* monoclinic Fe3Ni in P2/m, under uniaxial strain of +2% in the [100] direction: SevenNet-l3i5 (machine-learned potential) volume 11.6 Å³ per atom
* triclinic C7H6BrN3O4S2 in P1: r2SCAN+D3(BJ) volume 11.4 Å³ per atom
* tetragonal iron(II) fluoride in I4/mmm: HISS volume 10.8 Å³ per atom [measured: FeF2 (P42/mnm): volume = 12.16 Å³/atom (diffraction)]
* In2O3 in Cmc21, -1.5% biaxial strain in the (001) plane: PET-MAD-S 1.6 (machine-learned potential) volume 18.7 Å³ per atom [measured: unstrained In2O3 (R-3c): volume = 12.61 Å³/atom (diffraction)]